zinc molybdenum oxide ZnMo2O7 (space group Pa-3, no. 205); r2SCAN; bulk modulus K 29 GPa
calcium nickel boride CaNi4B (space group P6/mmm, no. 191), (10-11)-oriented surface; PBEsol; surface energy σ 1.98 J/m2
Ba3Ca4H12Cl2(0001) slab (space group P-6, no. 174); r2SCAN; surface energy σ 0.49 J/m2
CsV7Cr2Sn7Sb4 (space group Cmmm, no. 65); r²SCAN+rVV10 (remark: the magnetic order is undecided); magnetic moment per atom 0.11 μB per atom
cesium yttrium bismuth selenide CsY3Bi2Se2 (space group R-3m, no. 166); r²SCAN+rVV10; elastic shear modulus 28 GPa; elastic modulus 70 GPa
LiLaCu2Se3 (space group Pnma); HSE06+D3; magnetic moment per atom 0.00 μB per atom
strontium iridium oxide Sr2Ir3O8 (space group C2/m, no. 12); r²SCAN+rVV10; mean atomic volume 13.8 Å3/atom
C15 ZrFe2; PBEsol; largest local moment 1.73 μ_B; net magnetization 0.82 T; absolute DOS spin polarization at E_F 15 %; energy by which FM order is favored over the best competing order 42 meV per magnetic atom [experiment: ordered moment = 1.56 μB (MgCu2 type, for Fe), saturation moment per atom = 1.047 μB (4.2 K, saturation magnetization)]
chalcopyrite CuInS2 (space group I-42d, no. 122); r2SCAN; mean atomic volume 21.2 Å3/atom [experiment: volume = 21.04 Å³/atom (diffraction)]
CsRb3Mg2V2F12 (space group P63/mmc); r²SCAN+U; surface energy weighted by Wulff facet area fractions 0.40 J/m2; percentage of total facet area from the dominant form in the equilibrium morphology 67 %; Wulff shape flatness 1; elongation of the Wulff shape 2.63; sphericity (Wulff construction) 0.84; formation energy ΔE_f for a 5 nm crystallite -3.208 eV/atom
KIrSeS (space group P-3m1), (10-10) surface; r2SCAN; surface energy σ 0.57 J/m2
neodymium thulium sulfide NdTm3S6 (space group P2_1/m, no. 11), point defect H_{i}; the study of a defect (r²SCAN, against HSE06's band edges); E_f(H_i⁺, E_F = E_VBM) 0.23 eV; E_f(defect) at E_F = (E_V + E_C)/2 for the most favorable chemical potentials 1.13 eV
Er2O2(CN2) (space group P-3m1, no. 164); r2SCAN (remark: 4f moments left out); magnetic moment per atom 0.00 μB per atom
Cu2BeSiTe4 (space group Pc, no. 7); HSE06; theoretical energy band gap 1.45 eV
Ag2MgSiSe3S (space group Cm, no. 8); an optimally tuned hybrid (PBE-based); tuned SR EXX fraction 34.7 %; mean-square spread of the Wannier orbital chosen for optimal tuning 2.35 Å²
BaCu9Al4 intermetallic (space group R-3m, no. 166); r2SCAN; density ρ 6.40 g/cc; decomposition energy (negative if stable) 68 meV/atom; E_coh 3.84 eV/atom; DOS(E_F) 0.31 per eV per atom
Ca6Sc15Th2HfO32 (space group Pm, no. 6); r2SCAN; mean atomic volume 12.0 Å3/atom
lutetium iridium nitride Lu4Ir2N (space group Fd-3m, no. 227); r2SCAN; mean atomic volume 18.4 Å3/atom
copper palladium gold oxide Cu2PdAuO4 (space group Pnnm, no. 58); r2SCAN; bulk modulus K 161 GPa
scandium hafnium titanium carbide Sc3Hf2TiC4 (space group P-3m1, no. 164); r2SCAN; heat of formation -0.81 eV/atom
Mg2SnSiP4(010) slab (space group P1, no. 1); r²SCAN+rVV10 (remark: may be polar); surface energy σ 1.02 J/m2
Pt2Ti13N12 (space group I4/mmm); r2SCAN; magnetic moment per atom 0.00 μB per atom
Pt2In3Pb intermetallic (space group Pn-3m, no. 224); PBEsol; bulk modulus K 93 GPa
mercury platinum telluride HgPt4Te3 (space group Cm, no. 8); r2SCAN; elastic shear modulus 16 GPa; elastic modulus 43 GPa
Ir16Si9 (space group Fm-3m); PBEsol; density ρ 15.42 g/cc; decomposition energy (negative if stable) 44 meV/atom; DOS(E_F) 0.63 per eV per atom
CaAgMg2GaTe5 (space group C222_1, no. 20); r²SCAN+rVV10; density ρ 4.43 g/cc; decomposition energy (negative if stable) 103 meV/atom; E_coh 3.27 eV/atom
GaBH4 (space group F-43m, no. 216); r²SCAN+rVV10; elastic shear modulus 10 GPa; elastic modulus 26 GPa
ThMnCu4 (space group F-43m); r2SCAN; energy by which FM order is favored over the best competing order -9 meV per magnetic atom
LaScCCl2 (space group P21/m); G0W0@r²SCAN (with r²SCAN's spin-orbit coupling added); theoretical direct bandgap E_g,dir (G0W0 with SOC) 1.80 eV; smallest vertical gap minus band gap by single-shot GW including spin-orbit effects 0.02 eV
Hf2Si2AsTe (space group Pmna, no. 53); r2SCAN; heat of formation -0.73 eV/atom
Nb2Mo4PdHg5C4 (space group R-3m, no. 166); r2SCAN; bulk modulus K 139 GPa
Sc3Hf6Ti3AsTe23(0001) slab (space group P31m, no. 157); the study of adsorption in HSE06+D4 (starting from r²SCAN's structures); COOH adsorption energy (HSE06+D4) -1.01 eV; HCOO adsorption energy (HSE06+D4) -0.79 eV; HSE06+D4 adsorption energy difference (COOH minus HCOO) -0.22 eV